When CaNiAsN [P4/nmm] is calculated with MACE-MPA-0 (machine-learned potential), the average volume per atom is 15 A^3/atom.

We ran PET-MAD-S 1.6 (machine-learned potential) on LiLuSe2 [No. 166] and found that its average volume per atom is 22 A^3/atom.

When TaW3S6Se2 [No. 187] is calculated with rVV10, the average volume per atom is 20 A^3/atom.

We ran PET-OMat-S (machine-learned potential) on Ba2SeH2 [No. 164] and found that its average volume per atom is 28 A^3/atom.

When Mn4PdNi5 [Pmmm] is calculated with SevenNet-l3i5 (machine-learned potential) (remark: doubtful: it relaxed to a cell whose proportions differ from the given one's by over 8%), the average volume per atom is 12 A^3/atom.

We ran DFT (PBEsol) on Ta4MoRuC2N4 [Cm] and found that its average volume per atom is 11 A^3/atom.

Measurements on ZnAl2O4 (Fd-3m) find a volume of 9.44 Å³/atom (diffraction). When ZnAl2O4 [No. 63] is calculated with rigid-ion Morse (force field), the average volume per atom is 8 A^3/atom.

When Cs2GaH4F [P4/mmm] is calculated with vdW-DF3-opt1, the average volume per atom is 19 A^3/atom.

When Bi3SbP4S4 [P1] is calculated with rVV10, the average volume per atom is 27 A^3/atom.

When KRbAsOF5 [No. 44] is calculated with HSE06 hybrid DFT, the average volume per atom is 17 A^3/atom.

We ran PET-OMat-S (machine-learned potential) on Sc2CSe [No. 160] and found that its average volume per atom is 21 A^3/atom.

We ran DFT (PBEsol) on YSc2Ir3 [No. 123] and found that its average volume per atom is 17 A^3/atom.

Measurements on Ni3Sn (Fm-3m) find a volume of 13.37 Å³/atom (diffraction). We ran DFT (PBEsol) on Ni3Sn [No. 59] and found that its average volume per atom is 12 A^3/atom.

We ran r2SCAN meta-GGA on Sc2PdGa3 [No. 194] and found that its average volume per atom is 17 A^3/atom.

We ran EAM (force field) on ZrTi2Co3Cu6 [No. 69] (remark: doubtful: it relaxed to a cell whose proportions differ from the given one's by over 8%) and found that its average volume per atom is 13 A^3/atom.

We ran DFT (PBEsol) on Sc4Li2AlGa3 [No. 38] and found that its average volume per atom is 19 A^3/atom.

When Mg4Au3In [R-3m] is calculated with PET-OMat-S (machine-learned potential), the average volume per atom is 19 A^3/atom.

When SrCa5Ga4P8 [No. 5] is calculated with r2SCAN meta-GGA, the average volume per atom is 23 A^3/atom.

When CaMgAg4Au [I-4m2] is calculated with r2SCAN meta-GGA, the average volume per atom is 20 A^3/atom.

We ran r2SCAN meta-GGA on Sr2TcO4 [No. 139] and found that its average volume per atom is 14 A^3/atom.

Measurements on TaCo3 (Pm-3m) find a volume of 12.36 Å³/atom (diffraction). When TaCo3 [No. 194] is calculated with DFT (PBEsol), the average volume per atom is 12 A^3/atom.

We ran PET-OMat-S (machine-learned potential) on Cd4TeS2Se [No. 8] and found that its average volume per atom is 29 A^3/atom.

When Ge3Si [Pmc21] is calculated with HSE06 hybrid DFT, the average volume per atom is 22 A^3/atom.

When Ni4CuAg2 [Cmcm] is calculated with DFT (PBEsol), the average volume per atom is 12 A^3/atom.